Calculated properties

| Compound | Symmetry | Case | Method | Remark | Result | experiment |
|---|---|---|---|---|---|---|
| NiFe2Co | P-6m2 | - | DFT (PBEsol) | - | density of states N(E) averaged over approximately E_F ± 0.4 eV 1.271 states/eV per atom; spin polarisation in the vicinity of the Fermi level -39.12 %; largest atomic spin magnetic moment 2.374 μB | - |
| KMgBi | - | thin (100)-oriented layer, ca. 7 Å thick, in the ordered crystal's own setting, outermost K sites occupied by Tl | HSE06 hybrid DFT | - | E_vac − E_CBM 4.04 eV | - |
| GeSiO3 | R-3 | - | rev-vdW-DF2 | - | conduction-band effective mass 0.97 mₑ | - |
| stishovite (SiO2) | P42/mnm | (110) surface, 5.9 Å film | PET-OMat-S (machine-learned potential) | - | E_surf 0.81 J m⁻² | SiO2 (amorphous): mean surface energy = 0.26 J/m² (296 K, total surface energy (enthalpy), heat of solution) |
| Hf2Ti2NbC2N3 | #44 | - | SevenNet-0 (machine-learned potential) | - | cell volume per atom 11.0 A^3/atom | - |
| ScN (scandium nitride) | #139 | +1.6% biaxial strain in the (001) plane | WC | - | density of states N(E) averaged over approximately E_F ± 0.4 eV 0.038 states/eV per atom | - |
| MgSiN2 (magnesium silicon nitride) | #156 | (11-20) surface plane, thickness t = 7.7 Å | HSE06@PBE | - | computed min. direct gap 3.036 eV | MgSiN2 (Pna21): smallest direct gap = 6.35 eV (film, optical transmittance) |
| Ti3O | #163 | neutral boron interstitial (B(i)), Ti-rich case, periodic cell with 48 atoms | PET-OMAD-S+D3(BJ) (machine-learned potential) | - | E_form -0.65 eV | - |
| Mg2ZnO3 | #71 | (0 0 1) surface plane, thickness t = 13.6 Å | DFT (PBE) | - | computed min. direct gap 1.441 eV | - |
| LaRu2Al2B | P4/mmm | Co substituting for Ru, 1 in 8 | rev-vdW-DF2 | doubtful: it includes the strain energy of another functional's geometry | substitution energy E_sub 0.52 eV | - |
| Sb2Te3 (antimony telluride) | - | 2D sheet | DFT (PBE) | - | E_vac − E_CBM 4.19 eV | - |
| Y2CH2 | #164 | (11-20) surface plane, thickness t = 5.4 Å | DFT (PBEsol) | - | E_surf 1.74 J m⁻² | - |